* rock-salt LiCl in Fm-3m, gap: G0W0, wavelength: 157, thickness: 500: r2SCAN with independent particles and G0W0's gap, at 157 nm n at 157 nm 1.93, Δn at 157 nm 0.000 [lab value: refractive index = 1.662 (at 589.3 nm, immersion method)]